crystal, symmetry, system, method, remark, result, lab value
ZrMoS2Te2, P-6m2, on the lattice of TiMoS2Te2, PBEsol+DMFT, -, calculated band gap 0.0 eV, -
NbCo3Te4, P-43m, -, SG4, -, lowest optical phonon at the zone centre (negative if imaginary) 60.13 cm⁻¹, -
In5AlN3Sb3, Amm2, -, MACE-MPA-0 (machine-learned potential), -, volume 22 Å³ per atom, -
Ta7In, Cmmm, at 3 GPa, SevenNet-l3i5 (machine-learned potential), -, volume 18 Å³ per atom, -
HfMn2As2, I4/mmm, +0.5% biaxial strain in the (110) plane, GGA-PBEsol, -, "density of states within about 0.2 eV of the Fermi level 0.829 states/eV per atom; energy relative to the unstrained cell 0.595 meV/atom; mean in-plane stress, positive in tension 1.207 GPa", -
Hf2Ir2Co2ZnIn, P-4m2, -, MS0, -, calculated band gap 0.0 eV, -
MgZrN2, P3m1, -, vdW-DF3-opt1, -, mean electron effective mass 0.82 electron masses, -
CrPt2In, P4/mmm, -, GGA-PBEsol, -, volume 16 Å³ per atom, -
KCoF3 (potassium cobalt fluoride), P4/mmm, "+1.5% uniaxial strain along [001], other dimensions held", GGA-PBEsol, -, net magnetic moment 0.0 μB per atom, -
ScCuAl4Ge2, R-3m, -, vdW-DF2, -, density of states within about 0.2 eV of the Fermi level 0.208 states/eV per atom, -
Ag4SeF2, I4/mmm, -, r2SCAN+D3(BJ), -, volume 20 Å³ per atom, -
Sr2CdAsSb, Cmc21, -, r²SCAN, doubtful: it includes the strain energy of another functional's geometry, formation energy -1.1 eV per atom, -
Zr2IrCo3, R-3m, -, PET-OMat-S (machine-learned potential), -, volume 15 Å³ per atom, -
VFeCoGe, P4mm, -, WC, -, net magnetic moment 0.5 μB per atom, "VFeCoGe (alloy, Im-3m): saturation moment per atom = 0.4481 μB (100 K, magnetization isotherm to 3 T)"
AuCoCl3, Cmc21, on the lattice of AgCoCl3, rev-vdW-DF2, -, calculated band gap 0.1 eV, -
fluorite-type SnO2, Fm-3m, -, PBEsol+D3(BJ), -, formation energy -1.6 eV per atom, "SnO2 (tetragonal, P42/mnm): formation enthalpy = -581 kJ/mol (293 K)"
CsGaSe2, Immm, at 8 GPa, HSE, -, calculated smallest direct gap 3.115 eV; median energy of the optical transitions 7.105 eV, -
Ag2CdGeSSe3, Cm, -, PET-OMAD-S+D3(BJ) (machine-learned potential), without LO-TO splitting, highest zone-center phonon frequency 356 cm⁻¹, -
BaAgN, C2/c, "+2.4% uniaxial strain along [010], other dimensions held", HSE, -, calculated smallest direct gap 1.261 eV, -
Lu4PAsSb2, P2/m, -, PET-OMAD-S (machine-learned potential), -, shear modulus (Hill average) 20.88 GPa; Young's modulus (Hill average) 56.11 GPa; Poisson's ratio (Hill average) 0.344; longitudinal speed of sound in a polycrystal 3.116 km/s; transverse speed of sound in a polycrystal 1.520 km/s; elastic Debye temperature 176.0 K, -
W2IrRh3Al2, Cmmm, -, HSE, doubtful: it includes the strain energy of another functional's geometry, energy relative to the I4mm order -0.289 meV/atom, -
Nb2Co3Al3, P4mm, +1.5% uniaxial strain along [110], AM05, -, density of states within about 0.2 eV of the Fermi level 0.718 states/eV per atom, -
Hf4CO, I41md, -, MS0, -, density of states within about 0.4 eV of the Fermi level 0.406 states/eV per atom, -
Ti5Ir3, Im-3m, -, HSE12s, -, bulk modulus 225 GPa, -
C2H10N2OTe3W, P21/c, -, HSE06+D3, -, mean distance from the Te site to its first shell of neighbours 2.670 Å, -
RbI (rubidium iodide), R3m, -, r2SCAN+D3(BJ)-ATM, -, mean electron effective mass 0.35 electron masses, "RbI (Fm-3m): electron mass = 0.72 m_e (polaron mass, cyclotron resonance)"
Sr2Au6Sn, Fm-3m, -, PET-MAD-S 1.6 (machine-learned potential), -, volume 24 Å³ per atom, -
CsHgZn3As3, Pmm2, -, PET-MAD-S 1.6 (machine-learned potential), -, formation energy -0.3 eV per atom, -
WNi3, Pm-3n, -, r²SCAN, -, density of states within about 0.2 eV of the Fermi level 0.234 states/eV per atom; shear modulus (Hill average) 60.38 GPa; Young's modulus (Hill average) 168.5 GPa; elastic constant C11 493.2 GPa; elastic constant C12 154.8 GPa; elastic constant C44 25.08 GPa, -
CsMnBiCl6, P312, -, PET-OMat-S (machine-learned potential), -, volume 36 Å³ per atom, -
Ce2YMn4Sn4, Immm, -, r²SCAN, doubtful, net magnetic moment 1.2 μB per atom, -
Sc2GeTe4, C2/m, -, HSE, -, formation energy -1.0 eV per atom, -